Simulation summary

| crystal | space group | case | experiment | functional | remark | result |
|---|---|---|---|---|---|---|
| MnPd<sub>8</sub> | I4/mmm | neutral C interstitial, 27-atom cell, Mn-rich | - | MACE-MPA-0 (machine-learned potential) | - | defect formation enthalpy ΔH<sub>f</sub> 0.4 eV |
| TiNb<sub>2</sub>Sb | P4<sub>2</sub>/mmc | In incorporated on the Sb sublattice, 1 in 8 | - | r²SCAN | - | substitution energy 1.2 eV |
| IrBiO<sub>4</sub> | P-1 | - | - | r²SCAN | - | lattice parameter a 4.813 angstrom; b-axis lattice constant 5.327 angstrom; c 6.469 angstrom |
| Sn3Ge3STe5 | P1 | neutral Ge vacancy (next to 2 S and 4 Te), 24-atom cell, from the pure elements | - | HSE | doubtful: it includes the strain energy of another functional's geometry | defect formation enthalpy ΔH<sub>f</sub> 0.0 eV |
| TiNi<sub>2</sub>Si<sub>3</sub> | I4/mmm | - | - | r²SCAN | - | E<sub>f</sub> -0.5 eV/atom |
| PdSn<sub>5</sub> | Fmmm | Au incorporated on the Pd sublattice, 1 in 4 | - | GGA-PBEsol | - | substitution energy 0.7 eV |
| LaN<sub>2</sub> | C2/c | - | - | r²SCAN | - | shortest interatomic distance d<sub>min</sub> 1.292 angstrom |
| In<sub>2</sub>Ga<sub>2</sub>Al<sub>2</sub>P<sub>3</sub>N<sub>3</sub> | Pmm2 | - | - | r²SCAN | - | near-Fermi-level density of states (DOS, window half-width ≈ 0.4 eV) 0.065 states/eV per atom; mixing enthalpy with respect to Pmm2 InGaAlN<sub>3</sub> and Pmm2 InGaAlP<sub>3</sub> 229.5 meV per atom |
| Au<sub>3</sub>SnBiSb | Cmcm | - | - | HSE | - | theoretical VBM–CBM gap 0.0 eV |
| Mg3Y3PtPd2 | P31m | Sn substituting for Mg, 1 in 9 | - | r²SCAN | - | substitution energy -0.8 eV |
| HfTi2In | P4/mmm | Pb substituting for In, 1 in 8 | - | r2SCAN+rVV10 | - | near-Fermi-level density of states (DOS, window half-width ≈ 0.4 eV) 1.115 states/eV per atom |
| Ti4Pt4GeSi3 | R3m | neutral Ti vacancy (site 1 of 4), 36-atom cell | - | BEEF-vdW | doubtful | net spin magnetisation per cell 0.291 Bohr magnetons; maximum site-projected spin moment 0.030 Bohr magnetons |
| NiAg2Al3 | P-6m2 | neutral Ni vacancy, 24-atom cell, from the pure elements | - | rSCAN | doubtful: it includes the strain energy of another functional's geometry | defect formation enthalpy ΔH<sub>f</sub> 1.2 eV |
| RhCoNiAl | I-4m2 | neutral antisite Ni on the Al sublattice, 32-atom cell | - | r²SCAN | doubtful | net spin magnetisation per cell 24.15 Bohr magnetons |
| B2 RhIn | - | Si incorporated on the In sublattice, 12.5% Si | - | HISS | - | near-Fermi-level density of states (DOS, window half-width ≈ 0.4 eV) 0.444 states/eV per atom |
| Ru<sub>3</sub>CoNi<sub>2</sub>Al<sub>6</sub> | Amm2 | Ag incorporated on the Ru sublattice (next to 8 Al, 2 Co, 1 Ni and 3 Ru), 1 in 6 | - | r²SCAN | - | near-Fermi-level density of states (DOS, window half-width ≈ 0.4 eV) 0.347 states/eV per atom |
| Hf<sub>4</sub>CuP(101) | P4/mcc | 6.0 Å film | - | r²SCAN | - | average nearest-neighbor distance ⟨d<sub>NN</sub>⟩ 2.642 angstrom; film thickness measured between the outermost atomic centers 4.548 angstrom; shortest interatomic distance d<sub>min</sub> 2.565 angstrom |
| Co<sub>2</sub>Cu<sub>5</sub> | C2/m | - | - | r2SCAN+rVV10 | - | net magnetization 0.5 μB/atom |
| La3TiPd12 | P4/mmm | neutral Pd vacancy (site 5 of 5), 32-atom cell | - | vdW-DF2 | - | near-Fermi-level density of states (DOS, window half-width ≈ 0.4 eV) 0.301 states/eV per atom |
| Pt<sub>4</sub>Cu(110) | I4/m | 12.9 Å film | - | LDA | - | near-Fermi-level density of states (DOS, window half-width ≈ 0.2 eV) 1.446 states/eV per atom |
| Sb5Se8 | F-43m | (001) surface, 17.5 Å film | - | HSEsol | - | theoretical VBM–CBM gap 0.0 eV |
| melilite-type Sr<sub>2</sub>CoGe<sub>2</sub>O<sub>7</sub> | - | Sb incorporated on the Co sublattice, 1 in 4 | - | SOGGA | - | net spin magnetisation per cell 8.074 Bohr magnetons; maximum site-projected spin moment 2.416 Bohr magnetons |
| AgAlTe<sub>2</sub> | I-42d | Bi incorporated on the Ag sublattice, 1 in 8 | - | SOGGA | - | substitution energy 1.6 eV |
| Co<sub>5</sub>RhNi<sub>5</sub> | P1 | - | - | r²SCAN | - | near-Fermi-level density of states (DOS, window half-width ≈ 0.4 eV) 0.920 states/eV per atom; spin polarization near the Fermi level -68.77 %; maximum site-projected spin moment 2.032 Bohr magnetons; mixing enthalpy with respect to P-1 Rh<sub>6</sub>Ni<sub>5</sub> and P-1 Co<sub>6</sub>Ni<sub>5</sub> -5.825 meV per atom |
| Ag2CdSiS4 | Pmn21 | Ta substituting for Cd, 1 in 4 | undoped Ag2CdSiS4 (Pmn21): band gap 2.56 eV (powder, diffuse reflectance) | r2SCAN+D3(BJ) | - | theoretical largest spacing between adjacent energy levels near the Fermi level 1.162 eV; theoretical E<sub>gap</sub> (HOMO-LUMO) 0.000 eV |
| Mg3AuZn2 | P4/mmm | (110) surface, 4.7 Å film | - | BEEF-vdW | - | surface energy σ 0.7 J/m² |
| Nb<sub>6</sub>WIr | Amm2 | Ti incorporated on the Nb sublattice (site 1 of 4), 1 in 24 | - | vdW-DF-cx | - | near-Fermi-level density of states (DOS, window half-width ≈ 0.4 eV) 0.758 states/eV per atom |
| TiRuRhZn | P4mm | (110) surface, 6.5 Å film | - | HSE | - | near-Fermi-level density of states (DOS, window half-width ≈ 0.2 eV) 0.450 states/eV per atom |
| AgAuO3 | Cc | - | - | HSE | - | ρ 9.014 g/cm3; average nearest-neighbor distance ⟨d<sub>NN</sub>⟩ 1.961 angstrom; lattice parameter a 3.866 angstrom; b-axis lattice constant 12.83 angstrom; c 5.528 angstrom; β (conventional cell) 108.6 degrees |
| BeZnS<sub>2</sub>(100) | Pna2<sub>1</sub> | 15.5 Å film | - | LDA | - | electron affinity 3.4 eV |
| Ni<sub>5</sub>Ge | - | (100) surface slab, about 11 Å thick | - | GGA-PBEsol | - | work function Φ 4.6 eV |
| hexagonal La2O3 | P-3m1 | Cd substituting for La, 1 in 18 | undoped La2O3 (P-3m1): band gap 6.0 eV (approximate) | HSE06+SOC | - | theoretical largest spacing between adjacent energy levels near the Fermi level 4.555 eV; net spin magnetisation per cell 0.985 Bohr magnetons; maximum site-projected spin moment 0.179 Bohr magnetons; largest orbital moment magnitude on any atom 0.141 Bohr magnetons |